Simulation summary

formula  space group  case  functional  remark  calculated minimum direct energy gap [eV]  measured
Sc4InAlN6  Cm  shear strain of +5.4% between the [100] and [010] directions  vdW-DF2  -  1.269  -
Li2H2OS  Pm  -  DFT-r2SCAN  -  3.952  -
cubic SrTiO3  Pm-3m  +3% uniaxial strain along [111], other dimensions held  WC  -  1.992  unstrained SrTiO3 (Pm-3m): smallest direct gap = 3.85 eV (spectroscopic ellipsometry at room temperature)
CaHgOS  P63mc  under biaxial strain of +1.6% in the (0001) plane  GW (G₀W₀@PBE)  -  1.555  -
sodium bromide  Pm-3m  -  DFT-PBE  -  3.468  NaBr (Fm-3m): band gap = 7.1 eV
CsPbI2Br perovskite  P4/mmm  -  WC  -  1.343  -
cubic diamond (carbon)  -  -  DFT-HSE06  -  7.065  smallest direct gap = 7.12 eV (diamond, onset of direct absorption, natural diamond, optical absorption)
WS2  P63/mmc  -1.5% uniaxial strain along [1-100]  DFT-PBE  -  1.972  unstrained WS2 (P63/mmc): smallest direct gap = 2.0 eV (300 K, A exciton transition energy, exciton binding not added)
monoclinic ZrO2  P21/c  +1.5% uniaxial strain along [010]  DFT-r2SCAN  -  4.243  unstrained ZrO2 (monoclinic, P21/c): smallest direct gap = 5.3 eV (electron energy loss spectroscopy)
InAlN2  Pmn21  lattice fixed to that of GaAlN2  PBE0@PBE  -  3.430  Al0.5In0.5N (alloy, wurtzite, P63mc): optical gap = 2.56 eV (film, sputtered on sapphire, degenerate n-type 10^20-10^21 cm-3, Burstein-Moss shifted)
BiAl3O6  R3  -  PBE0@PBE  -  4.767  -
Sn5Ge3O8  Cm  -  DFT (LDA)  -  1.573  -
In2GaAlO6  Cm  -  mBJ  -  3.330  -
orthorhombic silicon diselenide  -  (100) in-plane biaxial strain of +1%, no out-of-plane cell relaxation  DFT (LDA)  -  1.558  -
HfTiS4  P-4m2  -  HSEsol  -  1.082  -
BaCaHf2O6  P4/mmm  -  HSE06@PBE  -  5.738  -
In3GaP4  Amm2  under biaxial strain of +0.75% in the (001) plane  HSE06@PBE  -  1.295  In0.75Ga0.25P (P63mc): band gap = 1.6 eV (nanostructure, 10 K, photoluminescence assigned to band-to-band emission)
In2AsP  P-4m2  -2% uniaxial deformation along [001]  DFT-r2SCAN  -  0.306  -
CaSe2  I4/mmm  ε = +3% along [001], all other strain components zero  HSE06@PBE  -  1.129  -
rhombohedral Bi2Se3  R-3m  +1% biaxial strain in the (0001) plane  DFT-PBE  doubtful: the gap is so narrow that the bands may be crossed or inverted  0.110  unstrained Bi2Se3 (trigonal layered, R-3m): band gap = 0.2 eV (optical measurement)
3R-MoSSe  R3m  -  optB88-vdW  -  1.666  -
HfZrSnSe6  -  freestanding sheet  DFT-PBE  doubtful: the gap is so narrow that the bands may be crossed or inverted  0.541  -
TlAlPAs  R3m  lattice fixed to that of InAlPAs  DFT-r2SCAN  -  0.492  -
Ge2ZrSiO6  Amm2  -  DFT-r2SCAN  -  3.462  -